DFT results

rVV10 run on ordered Ta0.5Nb0.5S2 (No. 187) finished: average DOS within approximately ±0.2 eV of the Fermi level = 0.858 states/eV per atom, GH = 30.89 GPa, Hill Young's modulus EH = 77.58 GPa, elastic tensor component C11 = 179.3 GPa, elastic tensor component C12 = 63.97 GPa, elastic tensor component C13 = 11.82 GPa
PBEsol run on HfWO5 (No. 31), biaxial ε∥ = -0.5%, (010) plane finished: cell parameter a = 3.815 Å, lattice parameter b = 3.913 Å, unit cell dimension c = 13.14 Å, density = 7.486 g/cm3, average nearest-neighbor distance = 1.889 Å, minimum distance from Hf to its nearest neighbors = 1.968 Å
r2SCAN+D3(BJ) run on aluminum monoselenide (No. 12) (remark: without LO-TO splitting) finished: ω_max(Γ) = 472 cm⁻¹
Tersoff (force field) run on ordered Si0.5Ge0.5 (No. 8), at a pressure of 0.5 GPa finished: V/N = 21.2 Å^3/atom
LDA run on Ga6N3P2As (No. 156), biaxial ε∥ = -2.4%, (0001) plane finished: average DOS within approximately ±0.4 eV of the Fermi level = 0.089 states/eV per atom
r²SCAN run on alpha-tin, at a pressure of 0.5 GPa finished: average DOS within approximately ±0.2 eV of the Fermi level = 0.028 states/eV per atom
MACE-MPA-0 (machine-learned potential) run on magnesium metagermanate (No. 12) finished: lowest q = 0 optical phonon frequency ν_opt (minus sign if imaginary) = 99.54 cm⁻¹
LAK run on wurtzite gallium phosphide finished: K0 = 97 GPa [measured: GaP (zincblende, F-43m): bulk modulus 87.4 GPa (EXAFS)]
r2SCAN+D3(BJ) run on sodium (No. 229), at a pressure of 4 GPa finished: V/N = 26.8 Å^3/atom [measured: Na (Im-3m) at ambient pressure: volume 39.49 Å³/atom (293 K, diffraction)]
PBEsol run on NiO (R-3m), +3% biaxial strain in the (0001) plane, other dimensions held finished: net magnetization = 0.00 μB per atom
RPBE run on Ti2HfCN2 (I4/mmm) (remark: doubtful: it includes the strain energy of another functional's geometry) finished: formation energy from the elements = -1.28 eV atom⁻¹
MACE-MPA-0 (machine-learned potential) run on MnNi3 (Pm-3m), -0.8% biaxial strain in the (110) plane finished: V/N = 11.3 Å^3/atom [measured: unstrained MnNi3 (Pm-3m): volume 11.60 Å³/atom (diffraction)]